Calculated properties

* LiScSTe (space group No. 25), -3% equibiaxial strain in (001): revTPSS average volume per atom 21.6 Å³/atom
* SrMnBi₂ (space group No. 119): GGA-PBEsol average volume per atom 28.3 Å³/atom [experiment: SrMnBi2 (I4/mmm): volume = 30.32 Å³/atom (diffraction)]
* NbMo3Se8 (space group Pmm2), -1.5% uniaxial strain along [001]: PBE+D3(BJ) average volume per atom 19.7 Å³/atom
* PdAu₇ (space group No. 65), -1% uniaxial strain parallel to [100]: PET-OMAD-S (machine-learned potential) average volume per atom 16.6 Å³/atom
* Sn₂CGe (space group No. 6), pressurized to 6 GPa: MACE-MPA-0 (machine-learned potential) average volume per atom 18.4 Å³/atom
* C₃Si (space group No. 115), +2% equibiaxial strain in (001): GGA-PBEsol average volume per atom 8.2 Å³/atom
* NaCl-type YSe, -2.4% equibiaxial strain in (001): GGA-PBEsol average volume per atom 22.1 Å³/atom [experiment: unstrained YSe (Fm-3m): volume = 23.76 Å³/atom (diffraction)]
* CuPt-ordered InAs₀.₅Sb₀.₅: GGA-PBEsol average volume per atom 31.3 Å³/atom
* ordered Sn₀.₂Si₀.₈C (space group No. 119), -1.5% equibiaxial strain in (100): PET-MAD-S 1.6 (machine-learned potential) average volume per atom 11.1 Å³/atom
* PrNi₂Si₃ (space group No. 191): GGA-PBEsol average volume per atom 14.2 Å³/atom
* Zr₂Mo₅CrN₈ (space group No. 10), +2.4% equibiaxial strain in (001): PET-OMat-S (machine-learned potential) average volume per atom 10.7 Å³/atom
* tetragonal SrRuO₃ (space group No. 140), -0.75% uniaxial strain parallel to [100]: GGA-PBEsol average volume per atom 11.9 Å³/atom [experiment: unstrained SrRuO3 (Pnma): volume = 12.08 Å³/atom (diffraction)]
* BaSrHf₂O₆ (space group No. 123), P4/mmm site ordering, fraction of unlike pairs = 67%: PET-OMat-S (machine-learned potential) average volume per atom 14.5 Å³/atom
* WTiO4 (space group Cmmm), +2.4% uniaxial strain along [001]: PET-OMat-S (machine-learned potential) (remark: doubtful: it relaxed to a cell whose proportions differ from the given one's by over 8%) average volume per atom 11.6 Å³/atom
* TlGaBi₂ (space group No. 123): GGA-PBEsol average volume per atom 27.6 Å³/atom
* Ba2HfO4 (space group I4/mmm), at 12 GPa: MACE-MPA-0 (machine-learned potential) average volume per atom 15.7 Å³/atom
* ScYAl₂O₆ (space group No. 123): GGA-PBEsol average volume per atom 9.7 Å³/atom
* Ge4SSe3 (space group Pm): rev-vdW-DF2 average volume per atom 22.9 Å³/atom
* PtAgCu₃ (space group No. 160), +2.4% equibiaxial strain in (112̄0): GGA-PBE average volume per atom 14.5 Å³/atom
* WC-type NbN (space group P-6m2), at 12 GPa: GGA-PBE average volume per atom 10.7 Å³/atom [experiment: NbN (P-6m2) at ambient pressure: volume = 10.44 Å³/atom (diffraction)]
* wurtzite BN: LDA average volume per atom 5.8 Å³/atom [experiment: BN (F-43m): volume = 5.91 Å³/atom (diffraction)]
* IrTe₂ (space group No. 12), +1% equibiaxial strain in (001): PET-MAD-S 1.6 (machine-learned potential) average volume per atom 24.6 Å³/atom [experiment: unstrained IrTe2 (C2): volume = 23.77 Å³/atom (100 K, diffraction)]
* Gd₂Co₃Ge₅ (space group No. 72): PBE+U average volume per atom 16.7 Å³/atom
* Ca₅Ni₂Cd (space group No. 140): GGA-PBE average volume per atom 27.5 Å³/atom
* zinc-blende GaP (space group F-43m): GGA-PBEsol average volume per atom 20.1 Å³/atom [experiment: volume = 20.24 Å³/atom (diffraction)]
* PbFe₂SnO₆ (space group No. 123): PET-OMat-S (machine-learned potential) average volume per atom 12.0 Å³/atom
* InGa3Al2P6 (space group Pm), +0.5% uniaxial strain along [010]: SevenNet-l3i5 (machine-learned potential) average volume per atom 21.7 Å³/atom
* KLaTi₂O₆ (space group No. 38): MACE-MPA-0 (machine-learned potential) average volume per atom 12.3 Å³/atom
* InBN₂ (space group No. 160): PET-OMAD-S (machine-learned potential) average volume per atom 10.5 Å³/atom
* ScGaO₃ (space group No. 12): SevenNet-l3i5 (machine-learned potential) average volume per atom 11.4 Å³/atom
* AgF (space group No. 194): GGA-PBE average volume per atom 19.0 Å³/atom [experiment: AgF (Fm-3m): volume = 14.89 Å³/atom (diffraction)]
* ordered In₀.₇₅Ga₀.₂₅P (space group No. 215): LDA average volume per atom 23.5 Å³/atom